First-principles data

Crystal	Space group	System	measured	Functional	Remark	Result
Cu2ZnAlSe4	I-42m, no. 121	Al-site Pb (PbAl), 1-in-4 replacement	-	r²SCAN	-	lattice parameter along the a axis 5.577 Å; lattice parameter c 11.37 Å; average distance from the dopant site to its 4 nearest neighbors 2.681 Å; volume change per atom 2.429 %
zinc silicate-V	-	-	a = 5.74, b = 11.507, c = 8.396 Å (diffraction, on the paper's own axes)	r²SCAN	-	lattice parameter along the a axis 5.748 Å; b-axis lattice constant 11.51 Å; lattice parameter c 8.397 Å
Ga3Al2N2P3	Cm, no. 8	neutral Ga-site vacancy (VGa) (site 2 of 3), vs. pure elements, 30 atoms/cell	-	GGA-PBEsol	doubtful	E_form 4.25 eV
Sn3GeSi2	I-4m2, no. 119	neutral Ge-site vacancy (VGe), vs. pure elements, 30 atoms/cell	-	GGA-PBEsol	-	E_form 1.68 eV